compound & space group & case & theory & remark & highest zone-center phonon [cm⁻¹] & lab value \\
\hline
BiSbTe3 & - & nanosheet & GGA-PBE & without LO-TO splitting & 163 & - \\
B2 WMo & Pm-3m & - & GGA-PBEsol & without LO-TO splitting & 189 & - \\
TlInP2 & No. 160 & +2% biaxial strain in the (11-20) plane, other dimensions held & GGA-PBE & without LO-TO splitting & 280 & - \\
CuFe & No. 187 & - & SevenNet-0 (machine-learned potential) & without LO-TO splitting & 231 & - \\
ZnSnO2 & No. 99 & - & PBE+D3(BJ) & without LO-TO splitting & 518 & - \\
ScCdInO4 & No. 160 & at 2.5 GPa & GGA-PBEsol & without LO-TO splitting & 591 & - \\
GePb4C & P3m1 & - & PET-OMAD-S (machine-learned potential) & without LO-TO splitting & 677 & - \\
TiMoN2 & No. 187 & - & r²SCAN & without LO-TO splitting & 652 & - \\
Sn3S2Te & No. 164 & - & PET-MAD-S 1.6 (machine-learned potential) & without LO-TO splitting & 186 & - \\
Li3Ag & No. 225 & +2.4% biaxial strain in the (001) plane, other dimensions held & r²SCAN & without LO-TO splitting & 347 & - \\
Sr2MgWO6 & I4/m & +1% biaxial strain in the (001) plane & r²SCAN & without LO-TO splitting & 847 & unstrained Sr2MgWO6 (I4/m): highest zone-centre phonon 857 cm⁻¹ (powder, Raman) \\
ordered AlP0.5As0.5 & No. 31 & - & GFN1-xTB (tight binding) & without LO-TO splitting & 406 & - \\
ordered Mg0.5Zn0.5O & No. 156 & +3% biaxial strain in the (11-20) plane, other dimensions held & LDA & without LO-TO splitting & 523 & - \\
Cd2ZnTe3 & No. 119 & -3% uniaxial strain along [001] & r²SCAN & without LO-TO splitting & 170 & - \\
KScTi2O6 & No. 38 & - & SevenNet-0 (machine-learned potential) & without LO-TO splitting & 744 & - \\
Au2ZnGeS4 & No. 121 & - & PET-MAD-S 1.6 (machine-learned potential) & without LO-TO splitting & 334 & - \\
CdSn2Zn3O6 & No. 25 & - & MACE-MPA-0+D3(BJ) (machine-learned potential) & without LO-TO splitting & 601 & - \\
TaIrCo2 & No. 123 & +1.12% shear strain between [110] and [001] & PET-OMat-S (machine-learned potential) & without LO-TO splitting & 238 & - \\
InTaS2Se2 & No. 6 & +1% biaxial strain in the (100) plane, other dimensions held & PET-MAD-S 1.6+D3(BJ) (machine-learned potential) & without LO-TO splitting & 335 & - \\
WNi2Al & Fm-3m & - & GGA-PBEsol & without LO-TO splitting & 310 & - \\
HfSSe & - & sheet, +2.25% biaxial strain in its plane & PET-MAD-S 1.6 (machine-learned potential) & without LO-TO splitting & 290 & - \\
Y2InN3 & No. 164 & at 5 GPa & r²SCAN & without LO-TO splitting & 595 & - \\
ZnSiO3 & No. 155 & - & MACE-MPA-0 (machine-learned potential) & without LO-TO splitting & 784 & - \\
Pt9Al2Ge & No. 164 & - & SevenNet-l3i5 (machine-learned potential) & without LO-TO splitting & 225 & - \\
AsF5 & I4/m & at 2 GPa & PBE+D3(BJ) & without LO-TO splitting & 740 & - \\
cinnabar HgTe & - & at 2 GPa & GGA-PBEsol & without LO-TO splitting & 167 & HgTe (zinc blende, F-43m): highest zone-centre phonon 116 cm⁻¹ (film, 1.5 K, resonant Raman scattering) \\
LiI & No. 139 & - & rev-vdW-DF2 & without LO-TO splitting & 249 & LiI (Fm-3m): highest zone-centre phonon 144 cm⁻¹ (film, far-infrared transmission) \\
NiCuAl2 & No. 123 & - & GGA-PBE & without LO-TO splitting & 346 & - \\
Pt3Bi2 & No. 164 & - & GGA-PBEsol & without LO-TO splitting & 159 & - \\
CsCl-type NiSi & - & - & GGA-PBE & without LO-TO splitting & 215 & NiSi (Pnma): highest zone-centre phonon 398 cm⁻¹ (film, Raman scattering at room temperature) \\
HfMn & P-6m2 & - & GGA-PBE & not the ground state; without LO-TO splitting & 176 & - \\
GaAlNP & No. 156 & +2% biaxial strain in the (0001) plane, other dimensions held & GGA-PBEsol & without LO-TO splitting & 530 & - \\